Task: estimate the PBE+D2 result for Ga₂Se₂S in P1.
Answer: computed width of the largest electronic gap close to EF 1.071 eV and computed energy gap between occupied and unoccupied states 1.071 eV

Q: What does DFT (LDA) give for SiGe2N4 in Fd-3m (remark: doubtful: it includes the strain energy of another functional's geometry)?
A: The mixing energy relative to Ge₃N₄ and Si₃N₄ in the Fd-3m structure is 81.37 meV/atom.

Q: What does DFT (PBEsol) give for Ni₃Ge₂ in P-6m2?
A: The bulk modulus K is 180 GPa.

Task: estimate the PET-OMat-S+D3(BJ) (machine-learned potential) result for a nanosheet of Zn₆P₃ICl₂.
Answer: formation enthalpy -0.38 eV per atom

Task: estimate the PBEsol+U result for a neutral vacant F site (VF) (site 2 of 2) in lithium hexafluoromanganate(IV) in P4₂/mnm (36 atoms/cell).
Answer: computed width of the largest electronic gap close to EF 1.863 eV and computed energy gap between occupied and unoccupied states 1.863 eV

Q: What does DFT (PBEsol) give for Nb3CN2 in P-6m2?
A: The lattice constant a is 2.966 Å and the c-axis lattice parameter is 8.545 Å.

Q: What does DFT (PBE) give for Al₆WO₁₂ in R-3 (remark: doubtful)?
A: The harmonic average of the effective mass of holes over crystal directions is 0.982 m_e.

Q: What does DFT (LDA) give for the (110) surface of CoCuAl2 in P4/mmm (6.1 Å film)?
A: The D(E) averaged from about 0.2 eV below to about 0.2 eV above EF is 0.579 states/eV per atom and the largest atomic spin magnetic moment is 0.018 μ_B.

Q: What does DFT (PBEsol) give for ordered Ga₀.₂Al₀.₈As₀.₆Sb₀.₄ in R3m (remark: without LO-TO splitting)?
A: The highest-frequency Γ mode without LO–TO splitting is 361 cm⁻¹.

Q: What does DFT (PBEsol) give for a wurtzite boron nitride(10-10) slab (8.8 Å thick)?
A: The γ_surf is 2.27 J/m2.

Task: estimate the rev-vdW-DF2 result for a neutral Cu interstitial in WMoS4 in P-6m2 (24-atom cell).
Answer: computed width of the largest electronic gap close to EF 0.607 eV and computed energy gap between occupied and unoccupied states 0.000 eV
In the lab, undoped WMoS4 (alloy, P63/mmc) shows a band gap of 1.4 eV (photoluminescence at ambient conditions).

Q: What does PBE+D3 give for an AgAuCuSn(11-20) slab in P3m1 (8.4 Å thick) (remark: doubtful: it includes the strain energy of another functional's geometry)?
A: The γ_surf is 1.13 J/m2.

Q: What does DFT (r2SCAN) give for Cu substituting for Ca in CaMgF4 in I41md (1 in 4)?
A: The ΔE_sub is 7.12 eV.

Q: What does DFT (PBE) give for ordered Ge₀.₅Sn₂.₅N₄ in Pm?
A: The D_calc is 5.685 g/cm3, the mean nearest-neighbour (NN) spacing is 1.998 Å, the lattice constant a is 8.703 Å, the b is 3.409 Å, the c-axis lattice parameter is 8.803 Å and the lattice angle β of the conventional cell is 119.5 deg.

Q: What does rev-vdW-DF2 give for a nanosheet of SnHgS₂ in R3m (1L nanosheet)?
A: The mean nearest-neighbour (NN) spacing is 2.568 Å, the out-of-plane distance between the outermost atoms is 4.972 Å and the lattice constant a is 4.109 Å.

Task: estimate the r2SCAN+rVV10 result for ordered Mg₀.₅Cd₀.₅PbO₂ in I4mm (remark: doubtful: the cell and its end members may not have kept one structure).
Answer: mixing energy relative to CdPbO₂ and MgPbO₂ in the P4mm structure 40.26 meV/atom

Q: What does DFT (PBE) give for an ordered Ga₀.₅Al₀.₅BN₂(11-20) slab in P3m1 (7.2 Å thick)?
A: The mean nearest-neighbour (NN) spacing is 1.604 Å, the geometric slab thickness excluding atomic radii is 6.116 Å and the separation of the closest pair of atoms is 1.433 Å.

Task: estimate the SevenNet-0 (machine-learned potential) result for a neutral Ti vacancy (site 2 of 4) in TiSiC2 in P3m1 (48-atom cell, from the pure elements).
Answer: formation enthalpy 7.23 eV

Q: What does DFT (PBEsol) give for HfSnGeSiO8 in Imm2?
A: The harmonic average of the effective mass of holes over crystal directions is 1.569 m_e, the Hill shear modulus is 99.66 GPa, the polycrystalline Young's modulus (Hill) is 259.1 GPa and the highest zone-center phonon frequency of the computed cell is 852.2 cm⁻¹.

Q: What does DFT (r2SCAN) give for MoSTe in P-3m1 (remark: doubtful: the gap is so narrow that the bands may be crossed or inverted)?
A: The computed band gap is 0.12 eV.

Q: What does DFT (PBE) give for a W₂Ga₅(100) slab in P4/mbm (9.1 Å thick)?
A: The workfunction is 4.41 eV.

Q: What does DFT (PBEsol) give for an ordered In₀.₅Ga₀.₅Sb(11-20) slab in P3m1 (4.5 Å thick)?
A: The electron affinity (EA) is 3.81 eV.

Task: estimate the hybrid DFT (HSE06) result for a nanosheet of ordered InSe₀.₅S₀.₅ in P3m1 (4-layer) (remark: doubtful).
Answer: IP 6.15 eV

Q: What does DFT (LDA) give for A15 Mo₃Ge?
A: The D(E) averaged from about 0.4 eV below to about 0.4 eV above EF is 0.497 states/eV per atom.